Computed values

We ran r2SCAN on rhombohedral Fe6Si3N2 [No. 166] (at 6 GPa) (remark: doubtful) and found that its magnetic moment is 0.55 μB per atom. We ran r2SCAN+D3(BJ) on trigonal SnPt3Te8 [No. 164] (+1% biaxial strain in the (0001) plane) and found that its density of states within about 0.4 eV of the Fermi energy is 0.356 states/eV per atom, its E_strain is 2.380 meV per atom and its ⟨σ∥⟩ (tension positive) is 1.435 GPa. We ran r2SCAN+D4 on tetragonal LiLa2AgO2Se2 [No. 115] and found that its harmonic average of the effective mass of holes over crystal directions is 0.593 m_e. We ran BEEF-vdW on Nb5WC3N3 [P3m1] (-1.5% biaxial strain in the (10-10) plane) and found that its density of states within about 0.4 eV of the Fermi energy is 0.381 states/eV per atom. We ran HSE06 on monoclinic MgHg2STe2 [No. 8] and found that its shortest Mg nearest-neighbour distance is 2.430 angstrom and its longest Mg bond length in the first coordination shell is 2.430 angstrom. We ran LDA on monoclinic Sr4Ni3AuIn4 [No. 6] (remark: doubtful: it includes the strain energy of another functional's geometry) and found that its formation energy from the elements is -0.30 eV per atom. We ran MACE-MPA-0 (machine-learned potential) on tetragonal Ti3RuCoCu [No. 139] (I4/mmm order with 100% unlike pairs) and found that its polycrystalline transverse sound velocity is 2.511 km s⁻¹ and its elastic Debye temperature θD is 347.4 K. We ran PBEsol on orthorhombic Li3BrI2 [No. 44] and found that its bulk modulus B0 is 18 GPa. We ran r2SCAN+D3(BJ) on monoclinic C10Br8N2 [No. 14] and found that its cell volume per atom is 20.8 Å³/atom. We ran HSE06 on Cs6OS2 [P-3m1] (at 0.5 GPa) and found that its calculated energy band gap is 3.12 eV. When monoclinic ScInAl2N4 [No. 12] is calculated with PBEsol, the cell volume per atom is 10.1 Å³/atom. When tetragonal La3AuN3 [No. 123] (+1.5% uniaxial strain along [100]) is calculated with SOGGA, the calculated energy band gap is 0.00 eV. We ran rVV10 on triclinic C14H4S12 [No. 2] and found that its CBM effective mass is 2.46 m_e. We ran vdW-DF-cx on Ni5Al6 [Immm] (+1% biaxial strain in the (001) plane) and found that its calculated energy band gap is 0.00 eV. We ran LDA on tetragonal Ca5Ga4Sn [No. 123] (remark: doubtful: it includes the strain energy of another functional's geometry) and found that its formation energy from the elements is -0.51 eV per atom. When tetragonal Ba4Al [No. 87] is calculated with r2SCAN, the formation energy from the elements is -0.08 eV per atom. We ran PBEsol on SbInO3 [Pnma] (+3.6% shear strain between [010] and [001]) and found that its calculated energy band gap is 1.66 eV. When trigonal Hf2Ni3CuAl2 [No. 156] is calculated with LDA (remark: doubtful: it includes the strain energy of another functional's geometry), the formation energy from the elements is -0.60 eV per atom. When rhombohedral BePb3Te3S [No. 160] is calculated with HSE06, the CBM effective mass is 0.97 m_e. We ran PBEsol on orthorhombic Cr5Co [No. 65] (remark: doubtful) and found that its formation energy from the elements is 0.07 eV per atom. When cubic RuWPtAl [No. 216] is calculated with WC, the density of states within about 0.2 eV of the Fermi energy is 1.139 states/eV per atom and the mean magnitude of the group velocity on the Fermi surface is 2.139 10⁵ m/s. We ran mBEEF on tetragonal TiNbN2 [No. 123] (-1.6% biaxial strain in the (001) plane) and found that its cell volume per atom is 9.8 Å³/atom. When ε-bismuth trioxide (+2% uniaxial strain along [100]) is calculated with r2SCAN, the cell volume per atom is 18.3 Å³/atom. As measured, unstrained Bi2O3 (Pccn) has a volume of 17.62 Å³/atom (293 K, diffraction). When trigonal Sc3TiSn2N2 [No. 156] (+0.8% biaxial strain in the (0001) plane) is calculated with PBEsol+DMFT, the largest local d moment surviving at long times in the paramagnet is 0.170 μ_B, the maximum short-time (τ = 0) d-shell moment is 1.576 μ_B and the mass enhancement m*/m is 1.103. We ran LDA on orthorhombic NaBCl4 [No. 63] and found that its harmonic average of the effective mass of holes over crystal directions is 2.482 m_e. We ran SevenNet-l3i5 (machine-learned potential) on Ti5Se4 [I4/m] and found that its cell volume per atom is 18.5 Å³/atom. We ran r2SCAN on YSc2In2N5 [R3m] (+2.25% uniaxial strain along [0001]) and found that its cell volume per atom is 12.7 Å³/atom. When tetragonal SrAg4Ge3 [No. 123] is calculated with HSE06, the lowest optical phonon frequency at Γ (imaginary shown as negative) is 50.67 cm-1. We ran HSE06 on tetragonal NbZnNO [No. 129] and found that its calculated energy band gap is 0.00 eV. We ran r2SCAN on orthorhombic TaW2B4 [No. 71] and found that its longest B bond length in the first coordination shell is 1.824 angstrom. When kawazulite (Bi2Te2Se) (-1.5% uniaxial strain along [1-100]) is calculated with MACE-MPA-0+D3(BJ) (machine-learned potential), the E_strain is 0.946 meV per atom and the uniaxial stress (+ tensile, − compressive) is -0.634 GPa. We ran PET-MAD-S 1.6 (machine-learned potential) on cubic Mo2ZnO4 [No. 227] (+0.75% uniaxial strain along [110]) and found that its cell volume per atom is 11.1 Å³/atom.